## 1T-TiS2 [P-3m1]
rVV10 results
E_f: -1.35 eV per atom
experiment: formation enthalpy = -400.8 kJ/mol (298.15 K)

## spinel CdCr2O4 [Fd-3m]
r2SCAN+D4 results
a-axis lattice constant: 8.582 Å
experiment: a = 8.57 Å (spinel structure)

## LaAl [Cmcm]
BEEF-vdW, with its ensemble's spread results
E_f: -0.42 eV per atom

## Tl3CuNb2Se12 [P21/c]
BLYP results
remark: it relaxed far from the starting structure
E_f: -0.48 eV per atom

## tetragonal Na3SbS4 [P-421c]
B3LYP results
remark: the highest polar mode's
TO phonon wavenumber at the Brillouin zone centre: 378 cm^-1

## ErPdSb [F-43m]
RPBE results
shear modulus of a randomly oriented polycrystal: 41.7 GPa
isotropic Young's modulus: 107 GPa
effective isotropic Poisson ratio: 0.286
elastic stiffness coefficient c11: 131 GPa
elastic stiffness coefficient c12: 59.5 GPa
elastic stiffness coefficient c13: 59.5 GPa
experiment: Young's modulus = 123 GPa (half-Heusler, polycrystal, PEM)

## SrMgF4 [P21]
HSEsol results
a-axis lattice constant: 7.447 Å
b: 16.752 Å
cell parameter along the c axis: 7.733 Å
lattice parameter β: 104.92 °

## zinc-blende CuCl [F-43m], structure from r2SCAN relaxation
HSE06 results
calculated energy gap: 2.37 eV
experiment: band gap = 3.3 eV

## orthorhombic perovskite TbScO3
PBE results
atomic volume: 12.6 Å³ per atom
experiment: volume = 12.39 Å³/atom (diffraction)

## beta-PbF2
LAK results
elastic stiffness coefficient c33: 109 GPa
elastic stiffness coefficient c44: 23.0 GPa
elastic stiffness coefficient c66: 23.0 GPa
experiment: C44 = 24.54 GPa (fluorite, single crystal)

## ThSi2-type USi2
optB86b-vdW results
spin contribution to the U magnetic moment: 1.66 μ_B

## rhombohedral CrBr3
PBE+D3 results
remark: D3 may have made this false; without LO-TO splitting
highest optical phonon frequency at Γ: 295 cm^-1
experiment: highest zone-centre phonon = 278 cm⁻¹ (rhombohedral BiI3 type, single crystal, Raman spectroscopy)

## rock-salt LaP [Fm-3m]
HSE06+D3 results
atomic volume: 26.4 Å³ per atom
experiment: volume = 27.18 Å³/atom (diffraction)

## B1 RbBr, r2SCAN+rVV10 optimized structure
HSE06 with spin-orbit coupling results
calculated smallest direct gap: 5.36 eV
experiment: band gap = 7.7 eV (single crystal)

## cubic CrN
B3LYP results
B0: 257 GPa
experiment: bulk modulus = 257 GPa (powder, 300 K, synchrotron X-ray diffraction in a large-volume press)

## tetragonal TiRh
revPBE results
E_f: -0.73 eV per atom
experiment: TiRh (phase not stated): formation enthalpy = -143 kJ/mol (calorimetry at 1400 K, high-temperature mixing calorimetry)

## scheelite-type KIO4
BLYP results
high-frequency relative permittivity: 2.61

## aragonite-type SrCO3
r²SCAN results
elastic stiffness coefficient c33: 109 GPa
elastic stiffness coefficient c44: 38.9 GPa
elastic stiffness coefficient c66: 28.1 GPa

## tetragonal BiOCl [P4/nmm]
optB86b-vdW results
a-axis lattice constant: 3.909 Å
cell parameter along the c axis: 7.373 Å
experiment: a = 3.887, c = 7.354 Å (bismoclite)

## thiospinel MnCr2S4
LDA results
atomic volume: 16.2 Å³ per atom
experiment: volume = 18.45 Å³/atom (diffraction)

## L12 PdAu3 [Pm-3m]
r2SCAN0 results
atomic volume: 16.7 Å³ per atom

## BeAl6O10 [P21/c]
r2SCAN+rVV10 results
atomization energy per atom: 6.55 eV per atom

## La5Ge3 [P63/mcm]
revPBE+D3 results
E_f: -0.72 eV per atom

## alpha-As2Te3
SCAN results
a-axis lattice constant: 14.783 Å
b: 4.028 Å
cell parameter along the c axis: 9.980 Å
lattice parameter β: 94.92 °
experiment: a = 14.4 Å (300 K, on the paper's own axes)

## full-Heusler Ru2TiSi
PBE0 results
E_f: -1.23 eV per atom

## SmNbO4 [C2/c]
PBE results
atomic volume: 13.3 Å³ per atom

## tetragonal rutile SnO2
HSE06 results
calculated energy gap: 2.93 eV
experiment: band gap = 3.8 eV (rutile, powder, UV-vis-NIR diffuse reflectance)

## Re2P [Pnma]
r2SCAN+rVV10 results
E_f: -0.32 eV per atom

## rhombohedral BiI3 [R-3]
r²SCAN results
atomization energy per atom: 2.04 eV per atom
experiment: cohesive energy = 1.62 eV per atom (heats of formation)

## BeAl2O4 [Pnma]
r2SCANh results
high-frequency relative permittivity: 2.93

## LBO (LiB3O5), structure from r2SCAN relaxation
DD-r2SCANH results
calculated smallest direct gap: 10.78 eV
experiment: band gap = 7.75 eV (298 K, direct)

## TlSe-type TlS
PBE0 results
calculated smallest direct gap: 2.25 eV
experiment: TlS (TlS II, α-NaFeO2 type, R-3m): optical gap = 1.0 eV (298 K, metastable high-pressure phase, measured at ambient pressure; approximate, ±0.1 eV, optical absorption)